Simulation summary

Q: What does the Boltzmann equation for a metal (r2SCAN, scaled by Ziman's formula, with PBEsol's spin-orbit correction) give for yttrium tantalum cobalt boride (YTaCo4B4) (P4/mmm)?
A: The phonon-limited resistivity at 77 K by Ziman's formula in r2SCAN, with any correction for spin-orbit coupling is 3.40 μΩ cm.

Q: What does rev-vdW-DF2 give for magnesium indium nitride (MgIn2N2) (R-3m)?
A: The theoretical band gap is 0.2 eV.

Q: What does r²SCAN give for Ba2(CN2)F2 (P-3m1)?
A: The lattice thermal conductivity along a at 300 K by the Boltzmann equation in r2SCAN is 2.49 W/(m K), the lattice thermal conductivity along b at 300 K by the Boltzmann equation in r2SCAN is 2.49 W/(m K), the lattice thermal conductivity along c at 300 K by the Boltzmann equation in r2SCAN is 1.22 W/(m K), the free path beyond which half of the heat is carried at 300 K by the Boltzmann equation in r2SCAN is 7.9 nm, the mean lattice thermal conductivity with one isotope of each element at 300 K by the Boltzmann equation in r2SCAN is 2.07 W/(m K) and the share of the heat-carrying phonons' scattering that is by four-phonon collisions at 300 K by the Boltzmann equation in r2SCAN is 44.5 %.

Q: What does r²SCAN give for yttrium scandium gallium oxide (Y2Sc2Ga2O) (I4/mmm)?
A: The shear modulus is 64 GPa and the Young's modulus is 153 GPa.

Task: estimate the r2SCAN+rVV10 result for La2OSe2 (P21/c).
Answer: density 6.13 g/cm³, energy above competing phases 0 meV/atom and cohesive energy 6.23 eV/atom

Q: What does r2SCAN+rVV10 give for VSbO4 (I41/amd)?
A: The density is 4.90 g/cm³, the energy above competing phases is 124 meV/atom and the cohesive energy is 5.21 eV/atom.
In experiments on VSbO4 (P42/mnm), the density is 5980 kg/m³.

Q: What does a fit to the RPA's screening (on r2SCAN's bands) give for beta-BeO?
A: The inverse range of the screening is 1.53 Å⁻¹.

Q: What does r²SCAN give for a (001)-oriented surface of CaYAlSiO6 (Pc)?
A: The surface energy is 1.6 J/m2.

Q: What does HSE give for Cu2ZnGeSe2S2 (C2)?
A: The theoretical least direct gap is 1.28 eV, the theoretical band gap with spin-orbit coupling is 1.25 eV, the density is 4.95 g/cm³ and the energy above competing phases is 11 meV/atom.
As measured, Cu2ZnGeSe2S2 (alloy, I-4) has a band gap of 1.69 eV (film, external quantum efficiency edge).

Task: estimate the r²SCAN result for yttrium cadmium telluride (Y5CdTe4) (I4/m).
Answer: phonon-limited resistivity at 300 K 57 μΩ cm

Task: estimate the r2SCAN+rVV10 result for a (110)-oriented surface of BaSO4 (Pnma).
Answer: surface energy 0.7 J/m2

Q: What does GGA-PBEsol give for AlB2-type MgB2?
A: The net moment is 0.0 μB/atom.

Task: estimate the a photodiode's simulation (drift-diffusion, with HSE06's gap and AMSET on r2SCAN's bands) result for Hf2O(PO4)2 (Cmce) (wavelength: 248, thickness: 2000, diameter: 80, bias: 5, gap: HSE06, bands: semilocal) (remark: for evenly absorbed light, since the calculation absorbs none).
Answer: photodiode bandwidth 0.63 GHz and saturation current density 217.2 A/cm²

Q: What does GGA-PBEsol give for V4W3Al intermetallic (Pmmm)?
A: The volume is 14 Å³/atom.

Task: estimate the r²SCAN result for dysprosium nickel silicide (Dy2NiSi2) (C2/m).
Answer: energy of formation -0.9 eV/atom

Task: estimate the HSE result for MgAl2Te2S2 (R-3m).
Answer: theoretical least direct gap 3.64 eV

Task: estimate the r²SCAN result for gallium tantalum oxide (GaTaO4) (Pnc2).
Answer: lattice thermal conductivity along a at 300 K by the Boltzmann equation in r2SCAN 7.45 W/(m K), lattice thermal conductivity along b at 300 K by the Boltzmann equation in r2SCAN 7.58 W/(m K), lattice thermal conductivity along c at 300 K by the Boltzmann equation in r2SCAN 5.04 W/(m K), free path beyond which half of the heat is carried at 300 K by the Boltzmann equation in r2SCAN 39.9 nm, mean lattice thermal conductivity with one isotope of each element at 300 K by the Boltzmann equation in r2SCAN 6.71 W/(m K) and share of the heat-carrying phonons' scattering that is by four-phonon collisions at 300 K by the Boltzmann equation in r2SCAN 4.8 %

Q: What does r2SCAN+rVV10 give for Mg2Ga2SeS4 (P-3m1)?
A: The net moment is 0.0 μB/atom.

Q: What does r2SCAN+rVV10 give for potassium silver rhodium chloride (K2AgRhCl6) (P-3m1)?
A: The energy of formation is -1.4 eV/atom.

Q: What does r²SCAN give for a (210)-oriented surface of cobalt germanide (Co2Ge) (Pnma)?
A: The surface energy is 1.4 J/m2.

Task: estimate the r²SCAN result for a (21-31)-oriented surface of Fe6Si2B (P-62m).
Answer: surface energy 2.4 J/m2

Task: estimate the r²SCAN result for the (021) surface of Mg3Ir2P2 (Cmcm).
Answer: surface energy 1.2 J/m2

Task: estimate the HSE result for AgHg2AlTe4 (I-4).
Answer: theoretical band gap 0.9 eV

Task: estimate the r²SCAN result for inverse Heusler Mn2RuSi.
Answer: density 8.14 g/cm³, energy above competing phases 52 meV/atom, cohesive energy 4.72 eV/atom and states at Fermi level 0.37 per eV per atom

Q: What does HSE06 with spin-orbit coupling where it matters, over all directions give for magnesium molybdenum nitride (MgMoN2) (P63/mmc)?
A: The mean electron mass is 0.55 m_e.

Q: What does r2SCAN+rVV10 give for a (0001)-oriented surface of TlSc(SO4)2 (P-3m1)?
A: The surface energy is 0.3 J/m2.

Task: estimate the r²SCAN result for a (100)-oriented surface of europium iridium silicide (EuIrSi3) (I4mm).
Answer: surface energy 1.3 J/m2

Task: estimate the r2SCAN+rVV10 result for CrSiS3 (R-3).
Answer: free path beyond which half of the heat is carried at 300 K by the Boltzmann equation in r2SCAN 127.6 nm and share of the heat-carrying phonons' scattering that is by four-phonon collisions at 300 K by the Boltzmann equation in r2SCAN 4.0 %

Q: What does r2SCAN+rVV10 give for a (113)-oriented surface of titanium aluminum silicide (Ti2AlSi3) (Amm2)?
A: The surface energy is 1.9 J/m2.

Q: What does GGA-PBEsol give for a (001)-oriented surface of zirconium germanide (ZrGe2) (Cmcm)?
A: The work function is 4.2 eV.

Task: estimate the r²SCAN result for Sr3AsP2 (P-62m).
Answer: lattice thermal conductivity in its best direction at 300 K by the Boltzmann equation in r2SCAN 3.79 W/(m K)

Q: What does r²SCAN give for zirconium nitride (Zr6N5) (C2/m)?
A: The energy of formation is -1.8 eV/atom.